Computed values

When the lithium bismuth telluride LiBiTe2 [#166] is calculated with PBEsol on HSE06 bands with spin–orbit coupling, the isotropic average of the electron mobility at room temperature is 203.6 cm²/(V s), the electron mobility perpendicular to the c axis at room temperature is 256.9 cm²/(V s), the c-axis component of the electron mobility tensor at room temperature is 96.83 cm²/(V s), the one-third of the trace of the hole mobility tensor at room temperature is 24.29 cm²/(V s), the basal-plane hole mobility at room temperature is 25.72 cm²/(V s) and the hole mobility along the c axis at room temperature is 21.42 cm²/(V s).

Measurements on CdSe (P63mc) find an electron mobility of 720 cm²/(V s) (300 K, drift mobility), an electron mobility of 650 cm²/(V s) (298 K), an electron mobility of 650 cm²/(V s) (295 K) and a hole mobility of 50 cm²/(V s) (300 K). When wurtzite cadmium selenide is calculated with PBEsol on HSE06 bands with spin–orbit coupling, the isotropic average of the electron mobility at room temperature is 706.9 cm²/(V s), the electron mobility perpendicular to the c axis at room temperature is 698.2 cm²/(V s), the c-axis component of the electron mobility tensor at room temperature is 724.2 cm²/(V s), the mean μ_e in the strained plane at room temperature is 711.2 cm²/(V s), the electron mobility perpendicular to the strained plane at room temperature is 698.2 cm²/(V s) and the one-third of the trace of the hole mobility tensor at room temperature is 37.98 cm²/(V s).

When CdZnSSe [R3m] (-4.5% uniaxial strain along [0001]) is calculated with PBEsol on HSE06 bands with spin–orbit coupling, the isotropic average of the electron mobility at room temperature is 441.2 cm²/(V s), the electron mobility parallel to the applied stress at room temperature is 433.3 cm²/(V s), the average electron mobility perpendicular to the stress at room temperature is 445.1 cm²/(V s), the one-third of the trace of the hole mobility tensor at room temperature is 64.71 cm²/(V s), the μ_p (∥ stress, 300 K) is 23.19 cm²/(V s) and the average hole mobility perpendicular to the stress at room temperature is 85.47 cm²/(V s).

We ran PBEsol on HSE06 bands with spin–orbit coupling on BeCdSSe [#25] and found that its isotropic average of the electron mobility at room temperature is 351.6 cm²/(V s) and its one-third of the trace of the hole mobility tensor at room temperature is 62.00 cm²/(V s).

We ran PBEsol on HSE06 bands with spin–orbit coupling on half-Heusler IrSbZr and found that its isotropic average of the electron mobility at room temperature is 89.71 cm²/(V s), its mean μ_e in the strained plane at room temperature is 89.71 cm²/(V s), its electron mobility perpendicular to the strained plane at room temperature is 89.71 cm²/(V s), its one-third of the trace of the hole mobility tensor at room temperature is 181.7 cm²/(V s), its average μ_h in the strain plane at room temperature is 181.7 cm²/(V s) and its μ_p normal to the strained plane at room temperature is 181.7 cm²/(V s).

We ran PBEsol on HSE06 bands with spin–orbit coupling on BSe [R-3m] and found that its isotropic average of the electron mobility at room temperature is 468.8 cm²/(V s), its electron mobility perpendicular to the c axis at room temperature is 511.0 cm²/(V s), its c-axis component of the electron mobility tensor at room temperature is 384.5 cm²/(V s), its one-third of the trace of the hole mobility tensor at room temperature is 314.7 cm²/(V s) and its basal-plane hole mobility at room temperature is 188.9 cm²/(V s).

When ZnSiN2 (zinc silicon nitride) [#160] is calculated with PBEsol on HSE06 bands with spin–orbit coupling, the isotropic average of the electron mobility at room temperature is 801.4 cm²/(V s), the electron mobility perpendicular to the c axis at room temperature is 938.3 cm²/(V s), the c-axis component of the electron mobility tensor at room temperature is 527.6 cm²/(V s), the one-third of the trace of the hole mobility tensor at room temperature is 52.21 cm²/(V s), the basal-plane hole mobility at room temperature is 72.35 cm²/(V s) and the hole mobility along the c axis at room temperature is 11.93 cm²/(V s).

When Zr2Pt2GeSi [R3m] is calculated with PBEsol on HSE06 bands with spin–orbit coupling, the isotropic average of the electron mobility at room temperature is 59.05 cm²/(V s), the electron mobility perpendicular to the c axis at room temperature is 59.53 cm²/(V s), the c-axis component of the electron mobility tensor at room temperature is 58.09 cm²/(V s), the one-third of the trace of the hole mobility tensor at room temperature is 141.8 cm²/(V s), the basal-plane hole mobility at room temperature is 142.7 cm²/(V s) and the hole mobility along the c axis at room temperature is 139.8 cm²/(V s).

We ran PBEsol on HSE06 bands with spin–orbit coupling on AsGa3P2 [#119] (ε_biax = -3% in the (001) plane) and found that its isotropic average of the electron mobility at room temperature is 395.5 cm²/(V s), its mean μ_e in the strained plane at room temperature is 333.1 cm²/(V s), its electron mobility perpendicular to the strained plane at room temperature is 520.4 cm²/(V s), its one-third of the trace of the hole mobility tensor at room temperature is 685.6 cm²/(V s), its average μ_h in the strain plane at room temperature is 751.5 cm²/(V s) and its μ_p normal to the strained plane at room temperature is 553.6 cm²/(V s).

We ran PBEsol on HSE06 bands with spin–orbit coupling on the scandium palladium phosphide ScPdP [#216] and found that its isotropic average of the electron mobility at room temperature is 60.87 cm²/(V s) and its one-third of the trace of the hole mobility tensor at room temperature is 710.7 cm²/(V s).

When SrInGeH [P3m1] is calculated with PBEsol on HSE06 bands with spin–orbit coupling, the isotropic average of the electron mobility at room temperature is 210.4 cm²/(V s), the electron mobility perpendicular to the c axis at room temperature is 273.4 cm²/(V s), the c-axis component of the electron mobility tensor at room temperature is 84.35 cm²/(V s), the one-third of the trace of the hole mobility tensor at room temperature is 575.6 cm²/(V s), the basal-plane hole mobility at room temperature is 795.2 cm²/(V s) and the hole mobility along the c axis at room temperature is 136.2 cm²/(V s).

When ZnWN2 [P63/mmc] is calculated with PBEsol on HSE06 bands with spin–orbit coupling, the isotropic average of the electron mobility at room temperature is 96.73 cm²/(V s), the electron mobility perpendicular to the c axis at room temperature is 85.18 cm²/(V s), the c-axis component of the electron mobility tensor at room temperature is 119.8 cm²/(V s), the mean μ_e in the strained plane at room temperature is 102.5 cm²/(V s), the electron mobility perpendicular to the strained plane at room temperature is 85.18 cm²/(V s) and the one-third of the trace of the hole mobility tensor at room temperature is 76.94 cm²/(V s).

We ran PBEsol on HSE06 bands with spin–orbit coupling on SrS2 [Immm] and found that its isotropic average of the electron mobility at room temperature is 19.01 cm²/(V s).

We ran PBEsol on HSE06 bands with spin–orbit coupling on Al3NPAs [Imm2] and found that its isotropic average of the electron mobility at room temperature is 948.1 cm²/(V s), its mean μ_e in the strained plane at room temperature is 801.8 cm²/(V s), its one-third of the trace of the hole mobility tensor at room temperature is 60.81 cm²/(V s), its average μ_h in the strain plane at room temperature is 80.05 cm²/(V s) and its μ_p normal to the strained plane at room temperature is 22.34 cm²/(V s).

We ran PBEsol on HSE06 bands with spin–orbit coupling on ordered Ba0.5Sr0.5Te [#123] ([001] axis strained uniaxially by +1%) and found that its isotropic average of the electron mobility at room temperature is 50.27 cm²/(V s), its electron mobility parallel to the applied stress at room temperature is 44.87 cm²/(V s) and its average electron mobility perpendicular to the stress at room temperature is 52.97 cm²/(V s).

When AlHKP [#186] is calculated with PBEsol on HSE06 bands with spin–orbit coupling, the isotropic average of the electron mobility at room temperature is 89.03 cm²/(V s), the electron mobility perpendicular to the c axis at room temperature is 115.8 cm²/(V s), the c-axis component of the electron mobility tensor at room temperature is 35.46 cm²/(V s), the one-third of the trace of the hole mobility tensor at room temperature is 17.88 cm²/(V s), the basal-plane hole mobility at room temperature is 26.55 cm²/(V s) and the hole mobility along the c axis at room temperature is 0.522 cm²/(V s).